Computed values

CdMgZnTe3 (#9); PET-OMat-S (machine-learned potential); incompressibility: 36 GPa
Mg3ZnO4 (#123); PBEsol; volume per atom: 9.5 Å3/atom
Mg2Zn4TeSSe4 (#12); r2SCAN; lowest optical phonon frequency at Γ (imaginary shown as negative): -91.32 1/cm
InSnSb (P3m1), +1.5% uniaxial strain along [0001], other dimensions held; r2SCAN; lowest optical phonon frequency at Γ (imaginary shown as negative): 70.65 1/cm
Mg4ZnO5 (#139), at p = 6 GPa; HSE06; theoretical lowest direct bandgap: 5.797 eV
Ba2AlGeP (#11); PET-OMAD-S (machine-learned potential); lowest optical phonon frequency at Γ (imaginary shown as negative): 17.19 1/cm
Sc2HfO5 (#63); PET-MAD-S 1.6 (machine-learned potential); arithmetic mean of the Voigt and Reuss shear moduli: 68.89 GPa; Hill Young's modulus E_H: 181.1 GPa; ν_H: 0.315; longitudinal sound speed in the polycrystalline material: 6.873 km/s; S-wave velocity of the polycrystalline material: 3.574 km/s; Debye temperature (elastic): 501.2 K
Ga2Al5P4Bi3 (#160); r2SCAN (remark: doubtful; metallic, and in good metals electrons carry most of the heat; the lattice part leaves out scattering by electrons, so may be too high); lattice thermal conductivity κ_L along c at 300 K: 4.207 W/m·K
Si5C3 (#160); r2SCAN (remark: without LO-TO splitting); top zone-centre optical mode: 815 1/cm
Sc2O2S (P-3m1), -1.5% biaxial strain in the (0001) plane; WC; volume per atom: 13.1 Å3/atom [experimental value: unstrained Sc2O2S (P63/mmc): volume 13.43 Å³/atom (diffraction)]
AlVO4 (Cmcm); DD-RSH-CAM; theoretical lowest direct bandgap: 6.565 eV
CaMgPH (#166), (11-20) in-plane biaxial strain of +2%, no out-of-plane cell relaxation; PBEsol; lowest optical phonon frequency at Γ (imaginary shown as negative): 115.5 1/cm